WSe3 (#3) by r2SCAN+rVV10 → enthalpy of formation -0.44 eV atom⁻¹
NaNiPO4 (#43) by r2SCAN+U → largest local moment 1.72 μB, magnetic polarization J 0.00 T, energy by which FM order is favored over the best competing order -9 meV per magnetic atom
rock salt NiO by r2SCAN+rVV10 → average volume per atom 8.9 Å³/atom; vs experimental value: volume = 9.11 Å³/atom (diffraction)
Ba2Sr2Ag2PbBi2Te6 (#166) by r2SCAN+rVV10 → average volume per atom 36.4 Å³/atom
DyYbHf (P312) by DFT (r2SCAN) (remark: 4f levels left out) → computed band gap Eg 0.00 eV
Pd3InAs3 (#6) by r2SCAN+rVV10 → enthalpy of formation -0.39 eV atom⁻¹
Nd2PdPb (#31) by DFT (r2SCAN) (remark: 4f moments left out) → net magnetic moment μ 0.00 Bohr magnetons per atom
SrTiO3 (#15) by DFT (r2SCAN) → volumetric mass density 3.86 g/cc, atomisation energy per atom 6.34 eV atom⁻¹; vs experimental value: SrTiO3 (Pm-3m): density = 5.122 g/cm³ (293 K)
Ba2SrWO6 (#225) by diffusion Monte Carlo on cohesion (with LDA's fixed nodes) → diffusion Monte Carlo cohesive energy 5.91 eV atom⁻¹
MnSiN2 (#33) by hybrid DFT (HSE06) → computed minimum direct band gap 4.35 eV
Ba2WS5 (P212121) by DFT (r2SCAN) → enthalpy of formation -1.51 eV atom⁻¹
MgBe2P2 (#164) by SCAN → average volume per atom 14.2 Å³/atom